First-principles data

1. CdZnO$_{2}$ in P3m1, -1% axial strain in the [0001] direction: PBEsol energy relative to the unstrained structure 0.532 meV per atom, uniaxial stress σ (positive in tension) -1.118 GPa
2. RuIr$_{5}$ in C2/m: LDA V/N 13.8 A^3/atom
3. NaMgAs in P4/nmm, -0.5% axial strain in the [100] direction: r²SCAN (remark: without LO-TO splitting) ω$_{max}$(Γ) 317 cm-1
4. GeS$_{2}$ in P4$_{2}$/nmc, under biaxial strain of -4.5% in the (001) plane: HSE06@PBE calculated smallest direct gap 2.747 eV
5. WO3 in Pm-3m, -1.5% uniaxial strain along [110]: PBEsol V/N 13.7 A^3/atom; vs experiment: unstrained WO3 (P21/c): volume = 13.22 Å³/atom (diffraction)
6. Ta2HfN3 in P-6m2: LAK heat of formation -1.05 eV per atom
7. GaAs, under biaxial strain of -1.2% in the (110) plane: HSE06@PBE calculated smallest direct gap 0.951 eV; vs experiment: unstrained GaAs (zincblende, F-43m): band gap = 1.43 eV
8. LiBaAs in P$\bar{6}$m2, under biaxial strain of +2.4% in the (0001) plane: SevenNet-l3i5 (machine-learned potential) minimum optical phonon frequency ω$_{min}$ at the Γ point (imaginary modes negative) 48.55 cm-1